At the HSEsol level, Ga₂PAs (Cm) shows a calculated energy band gap of 1.70 eV. In experiments on GaP0.5As0.5 (alloy, F-43m), the band gap is 2.05 eV.
At the mTASK level, CsCl-type iron monoaluminide shows a DOS near E_F (about ±0.2 eV) of 1.197 states/eV per atom, an average Fermi velocity of 3.171 10⁵ m/s, an electron spin polarization in an energy window around E_F of -80.80 % and a largest atomic spin magnetic moment of 2.353 Bohr magnetons. Experimentally, it has an ordered moment of 0 μB (for Fe).
At the DFT-PBEsol level, RbIF (I4/mmm) (lattice parameters set to CsIF values) shows a calculated E_g (direct) of 1.689 eV.
According to DFT-r2SCAN, Ca₈Pd₃Au (P422) (remark: without LO-TO splitting) has a highest-frequency Γ mode without LO–TO splitting of 210 cm^-1.
According to DFT-PBEsol, SrMg2In (F-43m) (remark: doubtful) has a DOS near E_F (about ±0.2 eV) of 0.417 states/eV per atom and an average Fermi velocity of 7.021 10⁵ m/s.
At the PET-OMAD-S (machine-learned potential) level, NbIrCo (P6₃/mmc) (at 8 GPa) shows a lowest ω_opt(Γ) (< 0 if imaginary) of 117.8 cm^-1.
According to PET-OMat-S (machine-learned potential), Mg₄Zn₃CdIn₄ (P-43m) has a K_0 of 43 GPa.
At the DFT-PBEsol level, In₅As₄Sb (R3m) shows a lowest ω_opt(Γ) (< 0 if imaginary) of 26.81 cm^-1.
At the DFT-r2SCAN level, TaSi₅C₆ (P3m1) (remark: without LO-TO splitting) shows a highest-frequency Γ mode without LO–TO splitting of 901 cm^-1.
According to DFT-HSE06, Rh₂AgZn₃ (Cmmm) has a cell volume per atom of 14.1 Å3/atom.
At the DFT-PBEsol level, wolframite-type indium orthovanadate (+3% equibiaxial strain in (001), other strain components zero) shows a total (electronic + ionic) dielectric constant of 40.5.
At the HSEsol level, PdCo₈ (I4/mmm) (remark: doubtful: the cells may be in different spin or electronic states, so their differences needn't come from the stated change) shows a DOS near E_F (about ±0.2 eV) of 0.423 states/eV per atom, an electron spin polarization in an energy window around E_F of -51.95 % and a largest atomic spin magnetic moment of 2.060 Bohr magnetons.
At the HSEsol level, 27R-carborundum (R3m) (+1.6% equibiaxial strain in (0001), other strain components zero) shows a calculated E_g (direct) of 4.112 eV. As measured, unstrained SiC (3C, F-43m) has a smallest direct gap of 6.0 eV (298 K).
At the PET-OMat-S (machine-learned potential) level, plumbic oxide (C2/m) (+2% [010] uniaxial strain) shows a cell volume per atom of 15.7 Å3/atom. Experimentally, unstrained PbO2 (P42/mnm) has a volume of 13.87 Å³/atom (diffraction).
At the r²SCAN+SOC level, Au₄InSn₃ (Pmm2) shows a ΔH_f of -0.19 eV per atom.
According to DFT-PBEsol, NiSn (Pm-3m) has a cell volume per atom of 15.7 Å3/atom. Measurements on NiSn (P63/mmc) find a volume of 18.18 Å³/atom (diffraction).
At the PET-MAD-S 1.6+D3(BJ) (machine-learned potential) level, IrTeI (P3m1) shows a K_0 of 33 GPa.
At the DFT (LDA) level, Pb₃Sn₂S₃Se₂ (R3m) (at 2 GPa) shows a cell volume per atom of 24.6 Å3/atom.
According to PET-OMat-S (machine-learned potential), NbCuCo₄ (F-43m) (remark: without LO-TO splitting) has a highest-frequency Γ mode without LO–TO splitting of 386 cm^-1.
At the DFT-HSE06 level, HfZr2SnO8 (P-42m) shows a calculated energy band gap of 5.59 eV.
At the DFT-r2SCAN level, NaAg₃ZrSe₄ (P-43m) (biaxial ε_∥ = -1%, (111) plane) shows an E(ε) − E(0) of 0.582 meV per atom and a mean in-plane stress σ_∥ (positive = tensile) of -0.327 GPa.
At the SevenNet-0+D3(BJ) (machine-learned potential) level, Hf₂ZrS₄Se₂ (Cm) shows a lowest ω_opt(Γ) (< 0 if imaginary) of 58.58 cm^-1.
At the PBEsol+D3(BJ) level, Rb₄HIBr₂ (P2/m) (remark: doubtful) shows an average electron effective mass of 1.03 m_e.
According to DD-RSH-CAM, Zn₂PN₃ (Cmc2₁) (uniaxially strained by +2% along [100], zero transverse strain) has a calculated E_g (direct) of 5.587 eV.
According to DFT-r2SCAN, TiAu₄ (I4/m) (biaxial ε_∥ = +2.4%, (110) plane) has a c of 4.067 Å, a density of 16.06 g/cm³, a ⟨d_NN⟩ of 2.826 Å, a minimum first-shell coordination distance d_min of Au of 2.816 Å, a first-shell Au bond distance (max.) of 3.126 Å and a (110) out-of-plane strain of -2.780 %. Measurements on unstrained TiAu4 (NiMo4 type, I4/m) find c = 3.976 Å.
According to evGW0@r²SCAN, CaMg₂In₂N₄ (Cm) has a calculated E_g (direct) of 1.574 eV.
At the HISS level, Ti₂Rh₄SiGe (Cmmm) (biaxial ε_∥ = +0.75%, (001) plane) shows a DOS near E_F (about ±0.2 eV) of 0.097 states/eV per atom, an E(ε) − E(0) of 2.635 meV per atom and a mean in-plane stress σ_∥ (positive = tensile) of 4.143 GPa.
At the SevenNet-0 (machine-learned potential) level, TaAsO (P2₁/c) (remark: doubtful: it relaxed to a cell whose proportions differ from the given one's by over 8%) shows a ΔH_f of -1.25 eV per atom.
At the BEEF-vdW level, TaNi₂ (P6/mmm) shows a calculated energy band gap of 0.00 eV.
According to HSEsol, Hf₃NbCN₃ (Pmmm) has a calculated energy band gap of 0.00 eV.
According to DFT-r2SCAN, Al₇P₅As₂ (R3m) has a lowest ω_opt(Γ) (< 0 if imaginary) of 52.17 cm^-1, an average lattice thermal conductivity at room temperature of 53.02 W/mK, a κ_lat ⊥ c at room temperature of 64.97 W/mK, a κ_ph ∥ c at room temperature of 29.10 W/mK and a directionally averaged lattice thermal conductivity at room temperature without isotope scattering of 53.02 W/mK.
At the HSEsol level, Zr3Hf2NbN6 (P3m1) (on the lattice of Zr3Ti2NbN6) shows a DOS near E_F (about ±0.4 eV) of 0.269 states/eV per atom.